Computed values

DFT (PBEsol) run on Ge3C5 [Cm], at 1.5 GPa (remark: doubtful: the gap is so narrow that the bands may be crossed or inverted) finished: calculated minimum direct band gap = 0.019 eV
HSE06@PBE run on monoclinic InTe (indium monotelluride) [C2/m, no. 12], -3% biaxial strain parallel to (001) (remark: doubtful: the step to a band edge, which was taken from another method's bands, may not hold here) finished: calculated minimum direct band gap = 0.753 eV; vs measured: unstrained InTe (tetragonal TlSe-type, I4/mcm): band gap 0.4 eV (77 K, scanning tunnelling spectroscopy)